YbBiSb (Amm2) by DFT-PBE -> volume 28.8 Å3/atom
GaAlSe3 (R32) by DFT (LDA) -> volume 20.5 Å3/atom
InGaPSb (Cm) by PET-MAD-S 1.6 (machine-learned potential) -> volume 27.3 Å3/atom
TiSi3O8 (C2) by MACE-MPA-0 (machine-learned potential) -> volume 16.7 Å3/atom
SiC (P63/mmc) by DFT-PBEsol -> volume 8.4 Å3/atom; vs observed: SiC (R3m): volume = 10.33 Å³/atom (diffraction)
In6TeSSe4 (Cm) by SevenNet-l3i5+D3(BJ) (machine-learned potential) -> volume 30.3 Å3/atom
MgCd4HgSe6 (Cm) by DFT-PBEsol -> volume 28.0 Å3/atom
Al2CoNi (P4/mmm) by EAM (force field) -> volume 13.2 Å3/atom
SrAl2Si2 (P-3m1) by DFT-PBE -> volume 22.7 Å3/atom
SrNbO3 (R-3m) by MACE-MPA-0 (machine-learned potential) -> volume 13.6 Å3/atom; vs observed: SrNbO3 (Pnma): volume = 13.07 Å³/atom (diffraction)
Ta2NbN3 (P-6) by DFT-PBEsol -> volume 11.2 Å3/atom
Zn5S2SeTe2 (Imm2) by PET-OMat-S+D3(BJ) (machine-learned potential) -> volume 23.4 Å3/atom
Hf5N5SO (Cm) by SevenNet-l3i5 (machine-learned potential) -> volume 13.2 Å3/atom
Si5C (Imm2) by MACE-MPA-0 (machine-learned potential) (remark: doubtful: it relaxed to a cell whose proportions differ from the given one's by over 8%) -> volume 16.3 Å3/atom
CuGaSSe (P3m1) by DFT-PBEsol -> volume 20.3 Å3/atom
InGaO3 (Cm) by DFT-PBEsol -> volume 12.0 Å3/atom; vs observed: InGaO3 (P63/mmc): volume = 11.42 Å³/atom (diffraction)
WCoSi (Pnma) by DFT-PBEsol -> volume 12.3 Å3/atom
MgZnO2 (Cm) by DFT-PBEsol -> volume 11.9 Å3/atom
LaYGeI2 (R3m) by SevenNet-0+D3(BJ) (machine-learned potential) -> volume 35.1 Å3/atom
Mg3Zn3GaAl3O12 (Cm) by DFT-PBE -> volume 11.0 Å3/atom
Al6PSb4As (Pm) by PET-OMat-S (machine-learned potential) -> volume 27.3 Å3/atom
ZrVH4 (R-3m) by PET-OMat-S (machine-learned potential) -> volume 7.8 Å3/atom
stibnite Sb2S3 by r2SCAN+D3(BJ) -> volume 24.5 Å3/atom; vs observed: volume = 24.33 Å³/atom (225 K, diffraction)
Si3Ge (P-4m2) by GFN1-xTB (tight binding) -> volume 22.6 Å3/atom
Pb2SnSeTe2 (P-3m1) by DFT (LDA) -> volume 29.9 Å3/atom
BaSr2Cl6 (P-6) by DFT-PBEsol -> volume 25.6 Å3/atom
PtNiGeSi (P4mm) by DFT-PBEsol -> volume 13.6 Å3/atom
Nb3In (Pm-3n) by DFT-PBE -> volume 18.8 Å3/atom; vs observed: volume = 18.64 Å³/atom (diffraction)
BiAs (C2/m) by DFT-PBEsol -> volume 27.2 Å3/atom
γ-LiBO2 by PET-OMAD-S+D3(BJ) (machine-learned potential) -> volume 7.0 Å3/atom; vs observed: LiBO2 (P21/c): volume = 9.26 Å³/atom (diffraction)
IrO2 (P42/mnm) by DFT-PBEsol -> volume 10.6 Å3/atom; vs observed: volume = 10.68 Å³/atom (diffraction)
Cs3KAg2Bi2 (Pm) by PBE+D3(BJ) -> volume 39.8 Å3/atom